First-principles data

crystal	space group	system	expt.	method	remark	result
ThP	Fm-3m	(100) surface	-	PET-MAD	-	H2 dissociation TS energy from a machine-learning potential on structures it optimized 1.01 eV; dissociative adsorption energy of H2 with fragments on neighboring sites, relaxed and evaluated with a machine-learned potential 0.71 eV
single-layer MoS2 with 1 extra C and 2 missing S (structure 968907)	-	-	-	our DFT code (PBEsol)	-	E − E_initial -1.17 eV
Mg3Pt4Hg	P4/mmm	(001) surface, another termination	-	r2SCAN	-	specific surface energy 1.1 J/m2
Pt5TlP	P4/mmm	-	-	r2SCAN	-	magnetic moment 0.0 μ_B/atom
TiNbPd8	R-3m	-	-	r2SCAN	-	atomic volume 15 Å³/atom
Hf2GaSb3	P-4m2	-	-	r2SCAN	-	D_calc 9.91 g cm⁻³; energy above the lowest-energy combination of other phases -18 meV per atom; cohesive energy 4.38 eV per atom; total density of states (TDOS) at EF 0.34 per eV per atom
WSe2 with 10^20 tantalum dopant atoms per cubic centimetre, synthesized at 1100 °C with the anion share set to 0.3	-	-	-	VASP (PBEsol)	an upper limit	base-10 logarithm of the compensating charge per cubic centimeter 12
silicon doped with 10^15 gallium atoms/cm³ and 10^19.2 carbon atoms/cm³ at a growth temperature of 850 °C	-	-	-	VASP (PBEsol with hybrid band edges)	-	base-10 logarithm of the hole concentration per cm³ 15.00; supersaturation Δμ 1.18 eV
Ba3P4	Fdd2	-	volume = 29.74 Å³/atom (diffraction)	r²SCAN+rVV10	-	atomic volume 30 Å³/atom
BAs with 10^18.78 beryllium dopant atoms per cubic centimetre, synthesized at 900 °C with the anion share set to 0.2	-	-	-	VASP (PBEsol)	-	base-10 logarithm of the hole concentration per cm³ 18.78; acceptor ionization energy EA 0.0454 eV; supersaturation Δμ -0.458 eV
titanite-type CaAlTaO5	-	-	-	r2SCAN	-	magnetic moment 0.0 μ_B/atom
CsSbO3	R-3	(0001) surface, atoms: as cut	-	r²SCAN+rVV10	-	IE (semilocal DFT) 4.04 eV; electron affinity χ from a semilocal functional 0.93 eV